DFT results

DFT-PBEsol gives YScAg4 (C2/m) a minimum optical phonon frequency ω_min at the Γ point (imaginary modes negative) of 78.85 cm⁻¹.
SevenNet-0 (machine-learned potential) predicts that ZrV2C2 (R-3m) (on the lattice of TaV2C2) has a minimum optical phonon frequency ω_min at the Γ point (imaginary modes negative) of 166.1 cm⁻¹.
DFT-r2SCAN gives SiGe (P6₃/mmc, No. 194) a DOS within ~0.2 eV of E_F of 0.342 states/eV per atom, a mean carrier speed at the Fermi energy of 11.62 10⁵ m/s and an energy relative to zinc blende of 453.1 meV atom⁻¹.
PET-OMat-S (machine-learned potential) gives MgNiCu intermetallic (Imma, No. 74) an average volume per atom of 13.7 Å³ per atom.
DFT-r2SCAN gives SrZnO₂ (strontium zincate) (R-3m, No. 166) an electron effective mass of 0.29 m₀.
DFT-PBEsol gives AgLaYAl intermetallic (F-43m, No. 216) (using the MgLaYAl cell parameters) a DOS within ~0.2 eV of E_F of 1.073 states/eV per atom, a mean carrier speed at the Fermi energy of 2.017 10⁵ m/s, a direction-averaged ω_p of 1.769 eV and a direction-averaged ρλ of 35.59 10⁻¹⁶ Ω m².
DFT-r2SCAN predicts that CaLaZnNbO₆ (P1, No. 1) has a θ_D from elastic constants of 455.1 K.
DFT-PBEsol predicts that the calcium tin telluride CaSnTe₂ (R-3m, No. 166) has an E_f of -0.92 eV atom⁻¹.
DFT-HSE06 predicts that TaRe intermetallic (Pm-3m, No. 221) has a computed E_gap of 0.00 eV.
MS0 predicts that LaMnAsO6 (P312) has an electron effective mass of 1.15 m₀.
DFT (LDA) gives the gallium aluminum selenide GaAlSe₃ (R3c, No. 161) (remark: without LO-TO splitting) an ω_max(Γ) of 311 cm⁻¹.
DFT-r2SCAN gives Ti3WRu4 (P4/mmm) a DOS within ~0.2 eV of E_F of 0.523 states/eV per atom.
DFT-r2SCAN predicts that CaAu₂GeS₂Se₂ (C2, No. 5) has an E_f of -0.73 eV atom⁻¹.
DFT-PBEsol gives YZrAl₄ intermetallic (F-43m, No. 216) (remark: without LO-TO splitting) an ω_max(Γ) of 442 cm⁻¹.
PBEsol on HSE06 bands+SOC gives the scandium indium gallium nitride Sc₂InGaN₄ (R-3m, No. 166) a μ_n (directional avg., T = 300 K) of 157.2 cm²/Vs, a basal-plane component of the electron mobility tensor at 300 K of 155.1 cm²/Vs, a μ_e along c at 300 K of 161.4 cm²/Vs, a directionally averaged hole mobility at 300 K of 86.66 cm²/Vs, a hole mobility within the (001) plane at 300 K of 52.03 cm²/Vs and a μ_h along c at 300 K of 155.9 cm²/Vs.
DFT-PBEsol predicts that BeZnSi2As4 (I-42m) has a minimum optical phonon frequency ω_min at the Γ point (imaginary modes negative) of 89.54 cm⁻¹, an average lattice thermal conductivity at 300 K of 35.55 W/(m K), a lattice thermal conductivity perpendicular to the c axis at 300 K of 37.35 W/(m K), a lattice thermal conductivity parallel to c (300 K) of 31.96 W/(m K) and a mean phonon thermal conductivity κ_ph at 300 K, excluding phonon-isotope scattering of 37.28 W/(m K).
DFT-r2SCAN gives Hf₃GeC (Cmcm, No. 63) an E_f of -0.89 eV atom⁻¹.
DFT-HSE06 predicts that open-framework elemental silicon (Si24) ((010) plane strained biaxially by +0.5%) has an average volume per atom of 21.8 Å³ per atom. In experiments on unstrained Si (Fd-3m), the volume is 20.02 Å³/atom (298 K, diffraction).
r2SCAN+SOC gives MoTiSiGe₃ (C2, No. 5) ((010) plane strained biaxially by -1.5%) an average volume per atom of 14.8 Å³ per atom.
DFT-r2SCAN predicts that the tantalum titanium carbide TaTi₂C₃ (P4/nmm, No. 129) has a DOS within ~0.4 eV of E_F of 0.231 states/eV per atom.
DFT-r2SCAN predicts that ZrSn6 (Fm-3m) (on the lattice of ZrIn6) has an average nearest-neighbor distance of 3.149 Å and a Sn-site bond length averaged over the 10 nearest neighbours of 3.149 Å.
BEEF-vdW predicts that CuAl₃As₂Te₂ (P-4m2, No. 115) has a computed E_gap of 0.90 eV.
DFT-r2SCAN gives the magnesium cadmium zinc oxide Mg₂CdZnO₄ (I-42m, No. 121) (remark: without LO-TO splitting) an ω_max(Γ) of 532 cm⁻¹.
DFT-HSE06 predicts that MoRe₈ intermetallic (I4/mmm, No. 139) has an average volume per atom of 14.7 Å³ per atom.